{"compound": "holmium oxide (Ho2O3)", "space_group": "P-3m1", "method": "r2SCAN-L", "remark": "not the ground state", "net magnetic moment [μB per atom]": 1.60}
{"compound": "Mg15Si", "space_group": "P-6m2", "system": "neutral vacant Mg site (site 5 of 5), cell size N_atoms = 48", "method": "r²SCAN", "mean outward shift of the defect site's first shell of neighbours [Å]": -0.040, "largest shift of a host atom [Å]": 0.183}
{"compound": "(11-20) LaYCu2O4 surface", "space_group": "P-3m1", "system": "9.2 Å thick", "method": "vdW-DF3-opt2", "ionization potential [eV]": 3.86}
{"compound": "Cd4SSe3", "space_group": "C2/m", "system": "(010) surface, 9.8 Å film", "method": "r²SCAN", "density of states within about 0.2 eV of the Fermi level [states/eV per atom]": 0.135}
{"compound": "(111) Nb2Ru6B surface", "space_group": "Fm-3m", "system": "18.2 Å thick", "method": "r2SCAN+D3(BJ)-ATM", "theoretical band gap [eV]": 0.00}
{"compound": "Er4Co4B3C", "space_group": "Fmmm", "method": "PBEsol", "density [g/cm³]": 8.560, "mean distance to the nearest neighbour [Å]": 2.041, "lattice constant a [Å]": 7.317, "lattice constant b [Å]": 7.410, "lattice constant c [Å]": 13.58, "mean distance from C to its 2 nearest neighbours [Å]": 1.796}
{"compound": "(100) ErMn2Ge2 surface", "space_group": "I4/mmm", "system": "7.8 Å thick", "method": "r²SCAN", "remark": "doubtful: the cell isn't fully relaxed", "net magnetic moment [μB per atom]": 2.18}
{"compound": "HfZr3Sb2As2", "space_group": "P3m1", "system": "Ge substituting for As (next to 6 Zr), 1 in 8", "method": "r²SCAN", "density of states within about 0.4 eV of the Fermi level [states/eV per atom]": 0.343}
{"compound": "ordered GaSe0.5S0.5", "space_group": "P-3m1", "system": "sheet, 1 layer thick", "method": "r2SCAN+D3(BJ)", "mean distance to the nearest neighbour [Å]": 2.393, "height between the outermost atoms [Å]": 4.669, "lattice constant a [Å]": 3.664}
{"compound": "(10-10) Sc2Ni3Zn surface", "space_group": "P6_3/mmc", "system": "12.9 Å thick", "method": "r2SCAN+rVV10", "surface energy [J/m²]": 2.10}
{"compound": "Ag2Bi2O2SSe", "space_group": "P4mm", "method": "HSE06+D3(BJ)", "theoretical widest gap near the Fermi level [eV]": 1.213, "theoretical gap between filled and empty levels [eV]": 1.213}
{"compound": "SnZnO2", "space_group": "P-1", "system": "neutral vacant Zn site (site 1 of 2), cell size N_atoms = 32", "method": "PBEsol", "theoretical widest gap near the Fermi level [eV]": 0.863, "theoretical gap between filled and empty levels [eV]": 0.863}
{"compound": "Pd7Ni", "space_group": "Fm-3m", "system": "neutral interstitial H atom, cell size N_atoms = 32", "method": "r2SCAN+rVV10", "density of states within about 0.4 eV of the Fermi level [states/eV per atom]": 1.194, "spin polarisation near the Fermi level [%]": -42.65, "largest spin moment on one atom [μB]": 1.150}
{"compound": "Pb2AsI", "space_group": "R3m", "system": "neutral As interstitial, 28-atom cell, from the pure elements", "method": "HSE06", "remark": "doubtful: it includes the strain energy of another functional's geometry", "formation energy [eV]": 1.43}
{"compound": "Hf2Ti2N", "space_group": "Cmmm", "method": "WC", "theoretical band gap [eV]": 0.00}
{"compound": "Sn4GeSi9", "space_group": "Cm", "method": "OFR2", "density of states within about 0.4 eV of the Fermi level [states/eV per atom]": 0.172}
{"compound": "HfZrV2Se8", "space_group": "C2/m", "system": "sheet, 2 layers", "method": "rVV10", "work function [eV]": 5.61}
{"compound": "Tl2MnSiSe4", "space_group": "I-42m", "system": "neutral vacant Si site, 32-atom supercell, elemental reference states", "method": "PBEsol", "remark": "not the ground state", "formation energy [eV]": 2.81}
{"compound": "Mg2Ga", "space_group": "R32", "method": "r²SCAN", "volume [Å³ per atom]": 20.1, "measured": "Mg2Ga (P-62c): volume = 20.15 Å³/atom (diffraction)"}
{"compound": "Pt2CuAl6", "space_group": "Immm", "system": "neutral Pt on the Cu site, cell size N_atoms = 36", "method": "r²SCAN", "mean outward shift of the defect site's first shell of neighbours [Å]": 0.035, "largest shift of a host atom [Å]": 0.040}
{"compound": "RhPd3Te6", "space_group": "R3", "system": "In substituting for Pd (site 2 of 3), 1 of 12 replaced", "method": "HSE06", "remark": "doubtful", "substitution energy [eV]": 0.51}
{"compound": "In2Al2NAs3", "space_group": "Amm2", "method": "PBEsol", "density of states within about 0.4 eV of the Fermi level [states/eV per atom]": 0.170}
{"compound": "(110) Rh4NiIn5 surface", "space_group": "P4/mmm", "system": "8.8 Å thick", "method": "r2SCAN+rVV10", "work function [eV]": 4.64}
{"compound": "SrCa3Sn2O8", "space_group": "Amm2", "method": "r²SCAN", "mean electron effective mass [electron masses]": 0.38}